Simulation summary

Task: estimate the PET-OMat-S (machine-learned potential) result for PtNiGe$_2$ (Pmn2$_1$, no. 31) (strained +1.8% in shear between [010] and [001]).
Answer: energy relative to the unstrained cell 1.219 meV/atom and shear stress 1.415 GPa

Q: What does GFN1-xTB (tight binding) give for zinc-blende SiGe (F-43m) (remark: without LO-TO splitting)?
A: The highest zone-center phonon frequency is 332 cm-1.
Experimentally, Si0.5Ge0.5 (diamond-type random alloy, Fd-3m) has a highest zone-centre phonon of 490 cm⁻¹ (film, 300 K, Raman scattering).

Q: What does MACE-MPA-0 (machine-learned potential) give for CsAuSe (Cmcm, no. 63) (uniaxial [100] strain of +3.6%)?
A: The volume is 40.2 Å³/atom.
As measured, unstrained CsAuSe (Cmcm) has a volume of 35.34 Å³/atom (diffraction).

Q: What does PBE+SOC give for Nb$_2$SiC (P4/mmm, no. 123) ((001) in-plane biaxial strain of -1%)?
A: The density of states within about 0.2 eV of the Fermi level is 0.519 states/eV per atom and the mean Fermi velocity is 5.719 10⁵ m/s.

Task: estimate the rigid-ion Morse (force field) result for SnGeO$_4$ (Cmmm, no. 65) (strained +2.25% in shear between [010] and [001]) (remark: without LO-TO splitting).
Answer: highest zone-center phonon frequency 918 cm-1

Q: What does MACE-MPA-0 (machine-learned potential) give for WSiGe (P3$_2$12, no. 153) (uniaxial [0001] strain of -1.5%)?
A: The lowest optical phonon at the zone centre (negative if imaginary) is 104.9 cm⁻¹.

Q: What does PBE+U give for NaMnO$_2$ (sodium manganese(III) oxide) (P-1, no. 2) ((001) in-plane biaxial strain of -3.6%, no out-of-plane cell relaxation)?
A: The net magnetic moment is 0.00 μB/atom.

Q: What does PBEsol give for PdNiGeSi (Pm, no. 6) (uniaxial [100] strain of +0.8%)?
A: The lattice constant a is 5.503 Å, the lattice constant b is 3.399 Å, the lattice constant c is 5.911 Å, the density is 7.984 g/cm³, the mean distance to the nearest neighbour is 2.356 Å and the shortest distance from Ge to its first shell of neighbours is 2.387 Å.

Task: estimate the MACE-MPA-0 (machine-learned potential) result for HfMoS$_3$ (P2$_1$/m, no. 11) (remark: without LO-TO splitting).
Answer: highest zone-center phonon frequency 421 cm-1

Q: What does revTPSS give for trigonal ReSn3S6Se2 (P3m1)?
A: The density of states within about 0.4 eV of the Fermi level is 0.263 states/eV per atom.

Task: estimate the SCAN result for VOF$_3$ (vanadyl trifluoride) (P4$_1$, no. 76) (remark: doubtful: it includes the strain energy of another functional's geometry).
Answer: formation energy -2.85 eV/atom

Q: What does PBE give for HgZnGaAs$_2$ (P2/m, no. 10)?
A: The formation energy is 0.10 eV/atom.